Computed values

Crystal, Symmetry, Case, Functional, Remark, Result, expt.
monoclinic ordered In0.5Ga0.25Al0.25Sb, Cm, -, vdW-DF, doubtful: the gap is so narrow that the bands may be crossed or inverted, calculated direct band gap 0.089 eV, -
tetragonal ordered Ba0.5Sr0.5Hf0.5Ti0.5O3, P42/mmc, -, GGA-PBEsol, -, Voigt–Reuss–Hill shear modulus 109.7 GPa; polycrystalline Young's modulus (Hill) 272.5 GPa; stiffness matrix element C11 321.3 GPa; stiffness matrix element C12 116.8 GPa; stiffness matrix element C13 91.67 GPa, -
rhombohedral ZnGeN2, R3m, -, GGA-PBEsol, -, bulk modulus K 162 GPa, -
Bi3Te2S, P-3m1, -, r²SCAN+rVV10, doubtful: it includes the strain energy of another functional's geometry, enthalpy of formation -0.24 eV per atom, -
tetragonal HfGeO4, P-4m2, -, GGA-PBE, -, enthalpy of formation -2.27 eV per atom, -
cubic BaTiO3, Pm-3m, (111)-plane biaxial strain: +1.2%, GGA-PBE, -, lattice constant a 4.054 Å; volumetric mass density 5.814 g/cm^3; mean nearest-neighbour distance 2.191 Å; smallest first-neighbour distance of barium 2.849 Å; largest Ba–ligand distance in the first coordination shell 2.883 Å; strain perpendicular to the (111) plane -0.599 %, "unstrained BaTiO3 (cubic perovskite, Pm-3m): a = 4.012 Å (phase stable above 393 K); unstrained BaTiO3 (cubic, Pm-3m): density 6.017 g/cm³ (above 393 K)"
C14 Laves phase TiFe2, P63/mmc, -, RPBE, doubtful, net magnetic moment μ 0.97 μB per atom, -
SnO2, -, "isolated sheet, uniaxial strain of +1% in the sheet plane, transverse to the shortest primitive vector", GGA-PBE, -, elastic strain energy 0.951 meV/atom; 2D uniaxial stress σ (positive in tension) 1.187 N/m, -
cubic LaH3, Fm-3m, -, GGA-PBEsol, -, wavenumber of the lowest-lying optical phonon at the Brillouin zone centre (negative if imaginary) 363.4 1/cm, -
rock-salt NaCl, Fm-3m, -, GLLB-SC, -, calculated E_g 9.54 eV, band gap 8.5 eV
CaSnZr2O6, P4/mmm, -, GW (G0W0@PBE), -, calculated direct band gap 3.591 eV, -
WS2, -, sheet, r²SCAN, -, calculated E_g 1.88 eV, -
ScAlN2, R-3m, -, PBE0, -, calculated direct band gap 3.450 eV, -
monoclinic TaNbO5, Pm, -, BLYP, doubtful, harmonic mean of the directional hole effective masses 2.216 mₑ, -
cubic Bi2O3, Fd-3m, -, rev-vdW-DF2, without LO-TO splitting, highest optical phonon frequency at Γ 595 1/cm, -
fluorite TiO2, Fm-3m, -, PET-MAD-S 1.6 (machine-learned potential), without LO-TO splitting, highest optical phonon frequency at Γ 588 1/cm, "TiO2 (rutile, P42/mnm): highest zone-centre phonon 24.78 THz (B2g mode, Raman scattering)"